Computed values

r2SCAN+rVV10+SOC run on Al5 Pt2 Ta1 (Fmmm, No. 69) finished: cell volume per atom = 15.2 Å³ per atom
PET-MAD-S 1.6 (machine-learned potential) run on α′-Ag₃In finished: cell volume per atom = 18.4 Å³ per atom; vs measured: volume 17.79 Å³/atom (diffraction)
r2SCAN run on VMoN2 (P-6m2) finished: cell volume per atom = 9.3 Å³ per atom
r2SCAN run on Al1 Mo8 Ni1 W2 (P1̄, No. 2) finished: cell volume per atom = 15.2 Å³ per atom
PBEsol run on LiIn2BiSeS (Imm2) finished: cell volume per atom = 28.0 Å³ per atom
r2SCAN run on Be1 Na1 P1 (P6₃/mmc, No. 194) finished: cell volume per atom = 17.1 Å³ per atom
r2SCAN run on O3 Si1 Zn1 (R3c, No. 161) finished: cell volume per atom = 8.4 Å³ per atom; vs measured: O3 Si1 Zn1 (C2/c): volume 11.05 Å³/atom (diffraction)
LDA run on Br1 Po1 Sb1 (P3m1, No. 156) finished: cell volume per atom = 32.3 Å³ per atom
EAM (force field) run on Ti3MoPt (Cmcm) finished: cell volume per atom = 16.8 Å³ per atom
r2SCAN run on HfNbC (Cm) finished: cell volume per atom = 15.1 Å³ per atom
r2SCAN run on C2 Li1 N2 Na1 (Pmc2₁, No. 26) finished: cell volume per atom = 21.3 Å³ per atom
r2SCAN run on Cu1 La1 Y2 (P4/mmm, No. 123) finished: cell volume per atom = 28.2 Å³ per atom